Calculated properties

Q: What does r²SCAN+rVV10 give for Hg₅ZrMg₃ (space group P4/mmm)?
A: The volume is 20.5 Å³ per atom.

Q: What does r²SCAN+rVV10 give for barium cyanamide (space group Immm)?
A: The formation energy is -0.96 eV per atom.
In the lab, BaCN2 (phase not stated) shows a formation enthalpy of -63.6 kcal/mol, or -0.689 eV/atom (298 K).

Q: What does HSE06+D3 give for silver bromide (space group P4/nmm)?
A: The calculated band gap is 2.31 eV.
In experiments on AgBr (Fm-3m), the band gap is 2.69 eV (an indirect gap, at 4.2 K, by optical absorption, on a pure crystal).

Task: estimate the r²SCAN+rVV10 result for LaLiI₄ (space group I4₁/a).
Answer: magnetic moment 0.00 μB per atom